Simulation summary

HSE06 hybrid DFT predicts that Zr₃AsN₃ (space group C2/m) has a calculated smallest direct gap of 1.19 eV.
HSE06 hybrid DFT predicts that ZnBeGeSiN4 (space group Pc) has a calculated smallest direct gap of 5.11 eV, a calculated E_gap with SO coupling of 5.02 eV, a crystal density of 4.94 g/cm3 and an energy relative to competing phases of 27 meV per atom.
HSE06 hybrid DFT predicts that LuGaO₃ (space group P6₃cm) has a calculated smallest direct gap of 4.60 eV.
HSE06+D3 predicts that BiAuO3 (space group Pnma) has a calculated smallest direct gap of 2.04 eV, a calculated E_gap with SO coupling of 2.08 eV, a crystal density of 10.59 g/cm3 and an energy relative to competing phases of 71 meV per atom.
HSE06 hybrid DFT gives Cs₃Y₂I₉ (space group R3̄c) a calculated smallest direct gap of 3.91 eV.
HSE06 hybrid DFT predicts that Na4W5S20 (space group P1) has a calculated smallest direct gap of 1.99 eV and a calculated E_gap with SO coupling of 1.88 eV.
HSE06 hybrid DFT predicts that Cu₂SiS₃ (space group Cmc2₁) has a calculated smallest direct gap of 2.65 eV. When Cu2SiS3 (Cc) is measured, the band gap is 2.56 eV (powder).
HSE06+D3 predicts that alpha-PbO has a calculated smallest direct gap of 3.31 eV, a calculated E_gap with SO coupling of 1.71 eV, a crystal density of 9.70 g/cm3 and an energy relative to competing phases of -173 meV per atom. Experiment gives it a smallest direct gap of 2.84 eV (300 K, optical absorption), a band gap of 1.9 eV (litharge (α, tetragonal)) and a density of 9.3 g/cm³ (litharge (tetragonal)).